Computed values

HSE gives K2MnF4 (I4/mmm) a calculated width of the largest electronic gap close to EF of 4.758 eV, a calculated electronic gap between occupied and empty levels of 4.758 eV and a largest local magnetic moment (spin contribution) of 4.216 Bohr magnetons. Measurements on it find an ordered moment of 4.5 μB (tetragonal, for Mn, neutron diffraction).
GGA-PBEsol predicts that a substitutional Br impurity at the Te site (site 5 of 5) in ordered Cd0.8Zn0.2Te (Cm, no. 8) (substitution level 1/15) has a calculated width of the largest electronic gap close to EF of 0.430 eV and a calculated electronic gap between occupied and empty levels of 0.000 eV. Measurements on Cd0.8Zn0.2Te (alloy, F-43m) find an optical gap of 1.57 eV (300 K, transmission cut-on energy, optical transmission).
HSE06@PBE predicts that LiBO2 (I-42d, no. 122) has a calculated width of the largest electronic gap close to EF of 9.201 eV and a calculated electronic gap between occupied and empty levels of 9.201 eV. In the lab, LiBO2 (P21/c) shows an optical gap of 7.56 eV (vacuum-UV transmission cutoff).
HSE06@PBE predicts that ordered In0.5Ga0.5AlO3 (R3, no. 146) has a calculated width of the largest electronic gap close to EF of 4.835 eV and a calculated electronic gap between occupied and empty levels of 4.835 eV.
HSE06@PBE predicts that Hg substituting for Ga (4-fold site) in beta-Ga2O3 (C2/m) (8.33% Hg) has a calculated width of the largest electronic gap close to EF of 2.299 eV, a calculated electronic gap between occupied and empty levels of 0.770 eV, a total spin magnetic moment of the cell of 0.979 Bohr magnetons and a largest local magnetic moment (spin contribution) of 0.177 Bohr magnetons. When undoped Ga2O3 (monoclinic, C2/m) is measured, the band gap is 4.9 eV.
PBE0@PBE predicts that a substitutional P impurity at the As site in GaAs (P3m1, no. 156) (substitution level 1/18) has a calculated width of the largest electronic gap close to EF of 1.956 eV and a calculated electronic gap between occupied and empty levels of 1.956 eV. When undoped GaAs (phase not stated) is measured, the band gap is 1.4 eV (n+ layer, rounded value).
PBE+D3(BJ) predicts that HfSSe (P2/m, no. 10) has a calculated width of the largest electronic gap close to EF of 0.385 eV and a calculated electronic gap between occupied and empty levels of 0.385 eV.
LDA predicts that a neutral missing Se atom in ordered WSe0.5Te1.5 (P3m1, no. 156) (simulation box of 24 atoms) has a calculated width of the largest electronic gap close to EF of 0.393 eV and a calculated electronic gap between occupied and empty levels of 0.393 eV.